{"compound": "ScNa₂BO₄", "space_group": "#82", "method": "optPBE-vdW", "hole effective mass (harmonic mean over directions) [mₑ]": 4.981}
{"compound": "TlCaSbBr₆", "space_group": "#149", "method": "r²SCAN", "volume [A^3/atom]": 37}
{"compound": "InLaO₃", "space_group": "#194", "system": "(0001) plane strained biaxially by +2.4%, remaining dimensions unchanged", "method": "WC", "calculated Eg [eV]": 2.1}
{"compound": "ZnFeTi₄", "space_group": "#123", "method": "SevenNet-0 (machine-learned potential)", "remark": "doubtful: it relaxed to a cell whose proportions differ from the given one's by over 8%", "volume [A^3/atom]": 15}
{"compound": "InSbO₃", "space_group": "#160", "method": "HSE06+BSE", "refractive index at 589 nm including excitonic effects": 2.203}
{"compound": "ScGaN2", "space_group": "R-3m", "method": "WC", "calculated minimum vertical band gap [eV]": 2.775}
{"compound": "In₂Zn₂MgO₆", "space_group": "#160", "method": "r²SCAN", "volume [A^3/atom]": 13}
{"compound": "Sn₂Hf", "space_group": "#63", "system": "(001) plane strained biaxially by -2.25%, remaining dimensions unchanged", "method": "HSE", "calculated Eg [eV]": 0.0}
{"compound": "Mg2Cd5STe6", "space_group": "R3m", "method": "HSE", "calculated Eg [eV]": 1.3}
{"compound": "AlGa₃P₃N", "space_group": "#160", "method": "PET-OMat-S (machine-learned potential)", "ΔEf [eV atom⁻¹]": -0.4}
{"compound": "AlB2-type ZrB₂", "method": "MACE-MPA-0 (machine-learned potential)", "volume [A^3/atom]": 10, "experimental value": "volume 10.18 Å³/atom (diffraction)"}
{"compound": "CdLiPSe₄", "space_group": "#82", "method": "PET-OMat-S (machine-learned potential)", "lowest optical phonon frequency at Γ (imaginary shown as negative) [1/cm]": 31.52}